Computed values

When intermetallic La3Ru2Ga2 (space group P21/m) is calculated with r²SCAN, the volume is 23.5 Å³/atom.

We ran r²SCAN on the zirconium tantalum carbide ZrTaC2 (space group R-3m) and found that its density is 10.26 g/cm³, its energy above competing phases is -19 meV/atom, its cohesive energy is 8.09 eV/atom and its states at Fermi level is 0.27 per eV per atom.

When Ga4SnSb2Se (space group I-42m) is calculated with HSE06, the theoretical band gap is 0.66 eV.

When the zinc tantalum nitride Zn2TaN3 (space group Cmc21) is calculated with HSE06, the theoretical band gap is 3.52 eV. In the lab, Zn2TaN3 (alloy, P63mc) shows a band gap of 2.4 eV (film, UV-Vis absorption).

We ran RPA on RPBE's orbitals, for r²SCAN's lowest face on the gallium aluminum nitride Ga2AlN3 (space group Imm2) and found that its surface energy by the RPA is 2.13 J/m².

We ran r²SCAN on a (211) slab of zirconium niobium silicide Zr2NbSi2 (space group P4/mbm) and found that its work function is 3.91 eV.

We ran r²SCAN on Sr3IrO6 (space group P21/c) and found that its elongation of the equilibrium shape is 1.02, its share of the equilibrium shape on its main form of face is 23 %, its mean surface energy of the equilibrium shape is 1.119 J/m², its formation energy of a 5 nm particle is -2.161 eV per atom and its sphericity of the equilibrium shape is 0.94.

When intermetallic Co2PdPt3 (space group P4/mmm) is calculated with r²SCAN, the theoretical band gap is 0.00 eV.

When Sr7Al12HfO24Se2 (space group Cm) is calculated with r²SCAN, the bulk modulus is 73 GPa.

We ran HSE06 with spin-orbit coupling where it matters, averaged at 300 K, over all directions on beta-CdP2 (space group P43212) and found that its mean hole mass in HSE06 is 0.90 mₑ.

We ran r²SCAN on the nickel indium antimonide Ni9InSb2 (space group Cmcm) and found that its energy of formation is -0.08 eV/atom.

When the magnesium vanadium oxide MgVO3 (space group Cmcm) (bands: r2scan) is calculated with constrained RPA (on r²SCAN's bands without spin), the repulsion U in the frontier d bands by constrained RPA is 3.9 eV, the ratio U/W of the frontier d bands by constrained RPA is 5.24 and the ratio of the cost of moving an electron between two ions to its orbitals' spread by hopping is 5.13.

We ran the study of a defect (r²SCAN, against HSE06's band edges, with one trapped carrier's self-interaction removed) on Ca on Mg's site in MgSiO3 (space group Pbcn) and found that its defect's formation energy in mid-gap, under the growth that favours it is 0.69 eV.

When ZrAgBe (space group Cmcm) is calculated with r²SCAN, the volume is 16.1 Å³/atom.

We ran r²SCANh on the yttrium scandium iridium oxide YSc17Ir6O36 (space group P1) and found that its volume is 11.8 Å³/atom.

We ran r²SCAN on the tungsten aluminum germanide W2Al3Ge (space group C2) and found that its volume is 15.0 Å³/atom.

We ran HSE06 on Sr3Cu2Sc2O5S2 (space group I4/mmm) and found that its least vertical distance from the electrons' band to the next, near its edge, in HSE06, up to 5 eV is 0.60 eV.

When Ag2CdSiTe3S (space group Cm) is calculated with r²SCAN, the net moment is 0.00 μB/atom.

We ran PBEsol on intermetallic Fe9Co7 (space group Pm-3m) and found that its density is 8.64 g/cm³, its energy above competing phases is -1 meV/atom and its states at Fermi level is 0.60 per eV per atom.

We ran r²SCAN on the zirconium technetium silicide Zr2Tc3Si4 (space group P21/c) and found that its net moment is 0.00 μB/atom.

When a (11-20) slab of magnesium iridium germanide Mg2IrGe (space group P63/mmc) (slab: large) is calculated with r²SCAN, the adsorption energy of H by r2SCAN is -0.799 eV.

When intermetallic Mn3CuAl4 (space group Pmmm) is calculated with r²SCAN, the volume is 13.5 Å³/atom.

We ran r²SCAN on a (001) slab of palladium copper antimonide Pd6CuSb (space group C2/m) and found that its surface energy is 1.30 J/m2.

We ran r²SCAN+D4 on BiAsSe3 (space group Pnma) and found that its net moment is 0.00 μB/atom.